Computed values

Within DFT-PBE, GaCoNa2O4 (P-3m1, trigonal) (pressurized to 15 GPa) is found to have a volumetric change of -9.152 %.
Within DFT-PBEsol, PbBa2P2 (Cmc21, orthorhombic) is found to have a D_calc of 5.781 g/cm3, an average distance from each atom to its closest neighbor of 2.903 Å, an a-axis length of 4.327 Å, a cell parameter along the b axis of 20.41 Å, a lattice parameter c of 7.073 Å and an average P-site bond length (first coordination sphere) of 2.721 Å.
Al4CdMgO8 (F-43m, cubic) was studied in HSE06@PBE, where its theoretical lowest direct band-gap energy E_dir equals 5.287 eV.
Within DFT-PBEsol, NaLiMg2F6 (Amm2) (-2% biaxial strain in the (100) plane) is found to have a strain energy of 4.636 meV atom⁻¹ and a mean in-plane normal stress in the tension-positive convention of -3.026 GPa.
Within DFT (LDA), GaAlO3 (R32) (on the lattice of InAlO3) is found to have an average distance from each atom to its closest neighbor of 1.988 Å and an average distance from the Ga site to its 6 nearest neighbors of 2.081 Å.
SbI3 (P-31m, trigonal) was studied in PBE+D3(BJ), where its atomic volume equals 40.5 A^3/atom. When SbI3 (R-3) is measured, the volume is 42.20 Å³/atom (diffraction).
Within MACE-MPA-0 (machine-learned potential), TaSiC2 (P63mc, hexagonal) is found to have an atomic volume of 12.5 A^3/atom.
SnCoCuAg (F-43m, cubic) (pressurized to 5 GPa) was studied in WC (remark: doubtful), where its net magnetic moment μ equals 0.07 Bohr magnetons per atom.